Computed values

formula & space group & case & expt. & method & calculated smallest direct gap [eV] \\
\hline
InGaAl2N4 & P-42m & +2% uniaxial strain along [100] & - & GLLB-SC & 2.998 \\
ScGa2AlO6 & No. 146 & - & - & B3LYP & 6.393 \\
ordered In0.5Ga0.375Al0.125N & No. 6 & - & - & HSE06@PBE & 1.522 \\
ferroelectric LN & - & -1.5% equibiaxial strain in (10-10) & unstrained LiNbO3 (R3c): smallest direct gap = 4.12 eV (optical absorption) & GW (G0W0 from PBE) & 4.982 \\
K2CaH2Br2 & No. 123 & - & - & r2SCAN+D3(BJ) & 4.028 \\
Sr2Ca2As2O & Cmm2 & +1% biaxial strain in the (100) plane & - & rev-vdW-DF2 & 1.293 \\
Sr2HfPbO6 & No. 87 & - & - & PBE & 2.149 \\
ZnSc2O4 & Fd-3m & - & - & PBEsol & 2.959 \\